DFT results

* AgCuGeHgS4 in I-4, no. 82, Ni_{Cu}: the study of a defect (r2SCAN, against HSE06's band edges) defect formation energy at mid-gap under the most favorable growth conditions 0.23 eV
* lithium nitride hydride in I41/a, no. 88: DFT-HSE06 calculated band gap 3.01 eV
* KO3Ru in Pm-3m, no. 221: DFT-r2SCAN shear modulus 115 GPa, E-modulus 288 GPa
* WO3 in P6/m: r2SCAN+U atomic volume 14.3 Å³ per atom; vs experimental value: WO3 (P21/c): volume = 13.22 Å³/atom (diffraction)
* O2TaTi3 (010) surface in Cmcm, no. 63: DFT-r2SCAN work function φ 3.54 eV
* strontium oxide in P63/mmc, no. 194: DFT-r2SCAN shear modulus 26 GPa, E-modulus 70 GPa; vs experimental value: SrO (Fm-3m): Young's modulus = 142.3 GPa (300 K, Hill average of single-crystal elastic constants); SrO (cubic, Fm-3m): shear modulus = 59 GPa (293 K, polycrystal average from single-crystal data)
* K3Mo4O12 in R-3, no. 148: DFT-HSE06 atomic volume 19.1 Å³ per atom
* ordered In1.5Al0.5O3 in R-3, no. 148: DFT-HSE06 calculated direct band gap 3.49 eV, calculated electronic band gap Eg with SOC included 3.34 eV
* PtSc3 (10-10) surface in P63/mmc, no. 194: DFT-r2SCAN (remark: perhaps lowered by a distortion) specific surface energy 1.23 J/m2
* Sc2S3 in Fddd, (010) surface: the study of adsorption in HSE06 (starting from r2SCAN's structures) HSE06 ΔE_ads(S) 0.24 eV
* BiMn3 in Pmmn, no. 59: DFT-r2SCAN maximum on-site magnetic moment 4.04 Bohr magnetons, magnetisation μ0M 0.00 T, magnitude of the spin polarization at the Fermi level 0.00 %, energy change from FM to the most stable non-FM ordering -153 meV per magnetic atom
* F2La2LiLuO8Si2 in P21, no. 4: PBE0 net magnetic moment μ 0.00 μ_B/atom
* Y3IrO in Cmcm: DFT-r2SCAN B0 103 GPa
* V3GaSi5 in P3121, (20-21) surface: DFT-r2SCAN specific surface energy 2.13 J/m2
* Y5Si3N9 in Cmce: DFT-r2SCAN equilibrium crystal shape (ECS) elongation 1.06, flatness of the Wulff construction 1.29, surface area fraction of the dominant form on the equilibrium crystal shape 22 %, Wulff-shape surface energy Σγ_hkl A_hkl/ΣA_hkl 1.71 J/m2, 5 nm particle formation energy -1.463 eV per atom, sphericity of the equilibrium crystal shape 0.95
* CsTiNb2W8Si22N44 in Pm, (010) surface: DFT-r2SCAN work function φ 3.26 eV